Within r²SCAN, a (110)-oriented Cu₂LiSi surface (No. 225) (remark: on (110), next to Cu) is found to have a barrier to splitting adsorbed H2 in r2SCAN of 0.50 eV, a barrier to splitting gaseous H2 in r2SCAN of 0.42 eV and a transition-state energy for splitting H2 in r2SCAN of 0.42 eV. Interstitial O in alpha-HgS was studied in r2SCAN+rVV10, against HSE06's band edges, where its defect's donor level, below the conduction-band bottom equals 1.91 eV and its defect's deepest level, from the nearer band edge equals 0.30 eV. Ag₃Ga₂₀S₃₂Tl (No. 5) (spin polarization neglected) was studied in HSE, where its formation energy equals -0.73 eV per atom. Within r²SCAN, a (211)-oriented Ac₄Pt₃Te surface (No. 38) is found to have a surface energy of 0.69 J/m². Ge₃Y₂ (No. 71) was studied in r²SCAN, where its density equals 6.02 g/cm³, its energy above competing phases equals 25 meV/atom, its cohesive energy equals 4.78 eV/atom and its states at Fermi level equals 0.32 per eV per atom. PtSe₇Ta₂ (No. 12) was studied in r2SCAN+D4, where its calculated excess of a free layer's least direct gap over its band gap equals 0.01 eV, its depth of a free layer's highest filled level below the vacuum's equals 5.24 eV, its step in the vacuum level across a free layer equals 0.00 eV, its calculated excess of a free layer's band gap over the crystal's equals 0.05 eV and its net moment of a free layer equals 0 μB per nm². GeH₂K₃NO₃ (No. 2) was studied in r²SCAN, where its magnetic moment equals 0.00 μB per atom. Within r²SCAN, Ba₇O₃₂Sr₈Ta (No. 1) is found to have a formation energy of -2.11 eV per atom. chalcopyrite AgAlTe₂ was studied in r2SCAN+rVV10, where its electron effective mass equals 0.15 electron masses. Within HSE, Ge₂O₆Sn (No. 15) is found to have a volume of 13.4 Å³ per atom. Within r2SCAN+U, a neutral O vacancy in MgMo2O4 (Fd-3m) (O-rich) is found to have a formation energy of 5.38 eV. Nb₂CH₂ (No. 164) was studied in GGA-PBEsol, where its volume equals 9.1 Å³ per atom. Ag₄BaSr₃ (No. 6) was studied in r²SCAN, where its volume equals 32.7 Å³ per atom. tetragonal InTe (No. 140) was studied in HSE, where its calculated band gap equals 0.14 eV. When InTe (I4/mcm) is measured, the band gap is 0.4 eV (tetragonal TlSe-type, 77 K, scanning tunnelling spectroscopy). Within r²SCAN, GeMn₅Si₂ (No. 63) is found to have a mean energy of a set of vacancies of 1.46 eV. In₃S₆Y (No. 11) was studied in r²SCAN, where its density equals 4.78 g/cm³, its energy above competing phases equals 35 meV/atom and its cohesive energy equals 4.04 eV/atom. When In3S6Y (orthorhombic, Pbam) is measured, the density is 4.38 g/cm³ (directly measured density). SbScTi (No. 129) was studied in r2SCAN+rVV10, where its volume equals 20.8 Å³ per atom. Within r2SCAN+rVV10, K2ZnF4 (I4/mmm) is found to have a density of 3.47 g/cm³, an energy above competing phases of -3 meV/atom and a cohesive energy of 3.90 eV/atom. Within HSE, CaSn2O5 (Cmcm) is found to have a calculated least direct gap of 3.29 eV. Within HSE06, as a correction to r2SCAN+rVV10, a (010)-oriented AlCuSeTe surface (No. 9) (atoms: as cut, against: CdTe) is found to have an ionisation energy by HSE06 of 5.24 eV and an electron affinity by HSE06 of 3.03 eV. Within r²SCAN, a (210)-oriented PtTm surface (No. 62) is found to have an adsorption energy of H by r2SCAN of -0.55 eV, an adsorption energy of CO by r2SCAN of -1.181 eV and an adsorption energy of H less that of CO by r2SCAN of 0.63 eV. InS (No. 139) was studied in HSEsol, where its volume equals 21.5 Å³ per atom. Experiment gives InS (Pnnm) a volume of 23.29 Å³/atom (diffraction). a (102)-oriented Cu₃Ga₂Pd₃ surface (No. 115) was studied in r²SCAN, where its surface energy equals 1.50 J/m². Ti3V5O16 (Cm) was studied in r2SCAN+U, where its volume equals 10.9 Å³ per atom. a (010)-oriented GeTe surface (No. 63) was studied in r2SCAN+D4, where its work function equals 4.52 eV. As measured, GeTe (R3m) has a work function of 4.8 eV (2e+20 carriers per cm³, p-type, from Al-Al2O3-GeTe junction, tunnelling). a (110)-oriented GePt₃ surface (No. 12) was studied in r²SCAN, where its work function equals 5.38 eV. a (001)-oriented Pd₅SiZr surface (No. 123) was studied in r²SCAN, where its adsorption energy of whole H2O in r2SCAN equals -0.27 eV. Within r²SCAN, GaHfMn₆Sn₅ (No. 187) is found to have a volume of 18.0 Å³ per atom. AsPSiZn (No. 24) was studied in r²SCAN, where its electronic permittivity by r2SCAN equals 10.18. GaLaZn (No. 194) was studied in r²SCAN, where its volume equals 23.5 Å³ per atom. half-Heusler InLiSn (spin polarization neglected) was studied in r2SCAN+rVV10, where its density equals 5.32 g/cm³, its cohesive energy equals 2.86 eV/atom and its states at Fermi level equals 0.016 per eV per atom. Within r2SCAN+rVV10, BiF₂₀Sb₃ (No. 5) is found to have a density of 4.97 g/cm³, an energy above competing phases of -3 meV/atom and a cohesive energy of 3.52 eV/atom.